CsHgBi (Cmcm, no. 63); HSE06; calculated band gap 0.8 eV
Ga₅RuO₄ (P4/mmm, no. 123); r²SCAN; largest atomic moment 0.62 μB; magnetisation 0.00 T; lead of parallel spins over the best other order -12 meV per magnetic atom
LaHfO2(AsO4) (P2/c); r2SCAN+rVV10; magnetic moment 0.0 μB/atom
Zr(CN₂)₂ (Pnnm, no. 58); r2SCAN+rVV10; formation energy -0.6 eV/atom
KP₃I₄ (P-1, no. 2); HSE06; calculated least direct gap 2.40 eV; calculated band gap with spin-orbit coupling 2.29 eV
ZrNb₃Fe₈ (I-42d, no. 122); r²SCAN; magnetic moment 1.4 μB/atom
CoPtGa2O6 (P-1); r2SCAN+U; formation energy -1.5 eV/atom
LaBiZrS5 (P21/c), no spin; r2SCAN+rVV10; volume 22 Å³/atom
MnAlZrO₅ (P4mm, no. 99); r2SCAN+U; formation energy -2.8 eV/atom
CaZnHf₂N₄ (P2/m, no. 10); r²SCAN; volume 13 Å³/atom
lithium orthovanadate (Pmn2₁, no. 31); r²SCAN; bulk modulus 70 GPa
Nb₁₅Al₃Sn₂ (R-3, no. 148); r²SCAN; density 7.94 g/cm³; energy above competing phases 25 meV/atom; cohesive energy 5.91 eV/atom; states at Fermi level 1.47 per eV per atom
Zr3O2 (Amm2), no spin; r²SCAN; volume 15 Å³/atom
Al₃TiO₆ (P1, no. 1); r2SCAN+U; volume 9 Å³/atom
NaCrTe2 (P-3m1); r²SCAN (remark: the magnetic order is undecided); magnetic moment 0.0 μB/atom [measured: saturation moment per atom 0.65 μB (single crystal, in a saturating field, 2 K, SQUID magnetometry)]
ScWCu₂C (P3, no. 143); r²SCAN (remark: the magnetic order is undecided); largest atomic moment 0.37 μB; magnetisation 0.03 T; size of the spin polarisation at Fermi level 1 %
ZnFeO₂ (Pca2₁, no. 29); r2SCAN+U; formation energy -1.5 eV/atom
Nb₃Ge₅ (C2/c, no. 15); r²SCAN; volume 17 Å³/atom
iron trigallide (P6₃/mmc, no. 194); r²SCAN; density 7.51 g/cm³; energy above competing phases 147 meV/atom; cohesive energy 3.25 eV/atom; states at Fermi level 0.30 per eV per atom
CsPN₂ (C2/c, no. 15); HSE06; magnetic moment 0.0 μB/atom
CrMoN2 (P-3m1); r²SCAN; formation energy -0.6 eV/atom
B3 aluminium phosphide; r²SCAN; formation energy -0.7 eV/atom [measured: formation enthalpy -164.5 kJ/mol (298 K, relative to white phosphorus)]
CuHfO₃ (P6₃/mmc, no. 194); r²SCAN (remark: the magnetic order is undecided); largest atomic moment 0.08 μB; magnetisation 0.02 T; size of the spin polarisation at Fermi level 34 %; lead of parallel spins over the best other order 2 meV per magnetic atom
CoRhBi₃ (Cmmm, no. 65); r2SCAN+rVV10; largest atomic moment 2.05 μB; magnetisation 0.01 T; size of the spin polarisation at Fermi level 15 %; lead of parallel spins over the best other order -56 meV per magnetic atom